Within HSE06@PBE, WMoSeTe3 (space group P3m1) (+0.75% shear strain between [11-20] and [1-100]) is found to have a computed VBM–CBM gap of 1.06 eV.
Within PET-OMat-S+D3(BJ) (machine-learned potential), cadmium zinc oxide (CdZnO$_2$) (space group Cm) (ε$_{biax}$ = -1% in the (001) plane) is found to have an energy difference ΔE with respect to the unstrained lattice of 1.006 meV per atom and an average in-plane stress (σ$_{xx}$ + σ$_{yy}$)/2 (tensile > 0) of -1.152 GPa.
Within DFT-r2SCAN, Ge$_2$Sb$_2$SeTe$_4$ (space group Cm) is found to have a cell length a of 13.66 Å, a b of 5.982 Å, a c lattice constant of 9.681 Å, a ρ of 5.787 g/cm³, a mean distance to the closest neighbouring atom of 2.758 Å and a lattice parameter β (conventional cell) of 134.8 °.
lanthanum iron oxide (LaFeO$_3$) (space group R$\bar{3}$c) (under an applied pressure of 3 GPa) was studied in DFT-PBEsol, where its computed VBM–CBM gap equals 0.00 eV.
Within PET-OMat-S (machine-learned potential), PdNi2 (space group Immm) is found to have a mean atomic volume of 12.4 Å³ per atom.
TiSiO$_4$ (space group F$\bar{4}$3m) was studied in RPBE (remark: doubtful), where its effective mass of electrons equals 3.76 m_0.
Within DFT-r2SCAN, InGaN2 (space group Pmn21) (remark: doubtful) is found to have a hole eff. mass (directional harmonic avg.) of 0.219 m_0.
TaCoCr (space group P3m1) was studied in SCAN (remark: doubtful: it includes the strain energy of another functional's geometry), where its formation energy equals 0.20 eV atom⁻¹.
Within HSEsol, In$_3$GaSe$_3$S (space group P3m1) (ε$_{biax}$ = -3% in the (0001) plane) is found to have a computed VBM–CBM gap of 1.72 eV.
Within DFT-PBEsol, titanium cobalt nickel silicide (TiCoNi$_2$Si$_8$) (space group Cmmm) is found to have a mean atomic volume of 13.8 Å³ per atom.
Within PET-OMat-S (machine-learned potential), indium gallium aluminum phosphide (InGa$_2$Al$_2$P$_5$) (space group Imm2) (ε$_{biax}$ = -3.6% in the (010) plane) is found to have an energy difference ΔE with respect to the unstrained lattice of 27.91 meV per atom and an average in-plane stress (σ$_{xx}$ + σ$_{yy}$)/2 (tensile > 0) of -5.810 GPa.
Fe$_3$Mn intermetallic (space group R$\bar{3}$m) was studied in MEAM (force field), where its modulus of rigidity (Hill average) equals 80.09 GPa, its Young's modulus E in the Hill approximation equals 206.8 GPa, its stiffness matrix element C11 equals 296.2 GPa, its stiffness matrix element C12 equals 109.2 GPa, its stiffness matrix element C13 equals 88.07 GPa and its stiffness matrix element C33 equals 322.5 GPa.
zirconium oxide (ZrO$_2$) (space group P4$_2$/nmc) (under an applied pressure of 7.5 GPa) was studied in MACE-MPA-0 (machine-learned potential), where its mean atomic volume equals 11.3 Å³ per atom. In the lab, ZrO2 (P42/nmc) at ambient pressure shows a volume of 11.13 Å³/atom (diffraction).
CsCl-type ZrRu was studied in DFT-PBE (remark: without LO-TO splitting), where its highest phonon wavenumber at q = 0 (without LO–TO splitting) equals 181 cm^-1.
Within DFT (LDA), Co2RuSi (space group Fm-3m) (on the lattice of Co2FeSi) is found to have a magnetic moment of 0.65 Bohr magnetons per atom.
Ni$_2$GeSi (space group Pmc2$_1$) (ε$_{biax}$ = +1.2% in the (001) plane) was studied in DFT-PBEsol, where its mean atomic volume equals 12.6 Å³ per atom.
Within DFT-PBE, titanium platinum nickel silicide (TiPt$_2$NiSi$_4$) (space group Pm) (+0.75% strain applied along the [010] axis) is found to have a cell length a of 5.496 Å, a b of 3.536 Å, a c lattice constant of 6.107 Å, a ρ of 8.524 g/cm³, a mean distance to the closest neighbouring atom of 2.429 Å and a minimum distance from Pt to its nearest neighbors of 2.426 Å.
Within GFN1-xTB (tight binding), Ga2AlPAs2 (space group Cm) (remark: without LO-TO splitting) is found to have a highest phonon wavenumber at q = 0 (without LO–TO splitting) of 385 cm^-1.
AlB2-type NbB$_2$ was studied in DFT-r2SCAN (remark: without LO-TO splitting), where its highest phonon wavenumber at q = 0 (without LO–TO splitting) equals 800 cm^-1.
Within HSE06@PBE, indium aluminum phosphide (InAlP$_2$) (space group Ima2) is found to have a computed VBM–CBM gap of 2.19 eV. In the lab, Al0.5In0.5P (alloy, F-43m) shows a smallest direct gap of 2.69 eV (film, 5 K).
lead zirconium titanium oxide (Pb$_2$ZrTiO$_6$) (space group I4mm) ((100) plane strained biaxially by +2%, remaining dimensions unchanged) was studied in DFT-PBEsol, where its mean distance to the closest neighbouring atom equals 2.053 Å, its minimum distance from Ti to its nearest neighbors equals 1.807 Å and its distance from Ti to its farthest first-shell neighbor equals 2.274 Å.
yttrium chromium germanide (YCrGe$_3$) (space group P6$_3$/mmc) was studied in DFT-PBEsol, where its magnetic moment equals 0.26 Bohr magnetons per atom.
ZrSiC$_2$ (space group P6$_3$mc) was studied in DFT-PBE, where its ρ equals 4.407 g/cm³, its mean distance to the closest neighbouring atom equals 1.963 Å, its cell length a equals 3.377 Å, its c lattice constant equals 10.93 Å and its mean bond length between the Zr site and its 4 nearest neighbours equals 2.151 Å.
calcium manganese tin oxide (CaMnSnO$_4$) (space group Imma) (+3% strain applied along the [100] axis) was studied in DFT-PBE, where its distance from Mn to its farthest first-shell neighbor equals 2.294 Å and its ⟨ε$_⊥$⟩ equals -1.029 %.
Within DFT-PBEsol, magnesium platinum manganese oxide (MgPtMnO$_4$) (space group Imma) (FM state) is found to have a mean atomic volume of 11.5 Å³ per atom.
Within HSE06@PBE, Cd2SeTe (space group P-4m2) (-2.4% biaxial strain in the (001) plane) is found to have a computed minimum direct band gap of 1.157 eV.
cadmium zinc indium oxide (CdZnIn$_4$O$_8$) (space group F$\bar{4}$3m) (+1.5% strain applied along the [001] axis) was studied in DFT-r2SCAN, where its ρ equals 6.739 g/cm³, its mean distance to the closest neighbouring atom equals 2.132 Å, its minimum distance from Cd to its nearest neighbors equals 2.177 Å, its distance from Cd to its farthest first-shell neighbor equals 2.177 Å and its ⟨ε$_⊥$⟩ equals -0.564 %.
Within PET-OMAD-S (machine-learned potential), magnesium mercury telluride (MgHg$_2$Te$_3$) (space group I$\bar{4}$m2) (-1.6% strain applied along the [110] axis) is found to have a mean atomic volume of 34.1 Å³ per atom.
Within DFT-PBEsol, hexagonal GaP is found to have a cell length a of 3.833 Å, a c lattice constant of 6.319 Å, a ρ of 4.160 g/cm³, a mean distance to the closest neighbouring atom of 2.352 Å, a minimum distance from P to its nearest neighbors of 2.352 Å and a distance from P to its farthest first-shell neighbor of 2.362 Å. In the lab, GaP (F-43m) shows a density of 4.13 g/cm³ (theoretical density). In the lab, GaP (P63mc) shows a = 3.839, c = 6.34 Å (nanostructure, powder X-ray diffraction).
calcium bismuth niobium sulfide (Ca$_4$BiNbS$_8$) (space group C2/m) was studied in DFT-PBE, where its ρ equals 3.336 g/cm³, its mean distance to the closest neighbouring atom equals 2.574 Å, its cell length a equals 15.16 Å, its b equals 5.185 Å, its c lattice constant equals 9.710 Å and its lattice parameter β (conventional cell) equals 110.3 °.
Within DFT (LDA), B4Ge (space group R-3m) is found to have a mean atomic volume of 9.3 Å³ per atom.
Within PET-OMat-S (machine-learned potential), tantalum niobium phosphide (TaNbP$_2$) (space group P3m1) (remark: without LO-TO splitting) is found to have a highest phonon wavenumber at q = 0 (without LO–TO splitting) of 436 cm^-1.